[LDA] γ-TeO2, +4.5% shear deformation between [010] and [001] (remark: doubtful: it relaxed to a cell whose proportions differ from the given one's by over 8%): calculated VBM–CBM gap = 2.84 eV [experiment: unstrained TeO2 (P43212): band gap 3.69 eV (powder, 295 K, diffuse reflectance)]
[HSE06] TaNbCu3Al3 (space group #99), (001) biaxial strain, ε = -3%: average volume per atom = 14.3 Å³/atom